Simulation summary

* 1T-HfTe2 in P-3m1: r²SCAN energy required to separate the solid into free neutral atoms 4.63 eV per atom
* RuGa2 in Fddd: SCAN average volume per atom 13.8 Å3/atom
* rock-salt cesium fluoride in Fm-3m, cubic: PBE0 effective isotropic shear modulus μ 10.1 GPa, orientation-averaged Young's modulus 26.2 GPa, polycrystalline Poisson's ratio ν 0.304, C11 40.8 GPa, C12 13.0 GPa, C13 13.0 GPa; vs expt.: shear modulus 9.61 GPa (NaCl structure, polycrystal, 298 K, Voigt-Reuss-Hill average of single-crystal constants, from single-crystal elastic constants), Young's modulus 25.41 GPa (NaCl structure, polycrystal, 298 K, Voigt-Reuss-Hill average of single-crystal constants, from single-crystal elastic constants), Poisson's ratio 0.323 (NaCl structure, polycrystal, 298 K, Voigt-Reuss-Hill average of single-crystal constants, from single-crystal elastic constants), C11 50.8 GPa (300 K), C12 13.8 GPa (NaCl structure)
* spinel Ti2LiO4 in Fd-3m, cubic: r²SCAN average volume per atom 10.5 Å3/atom; vs expt.: volume 10.55 Å³/atom (diffraction)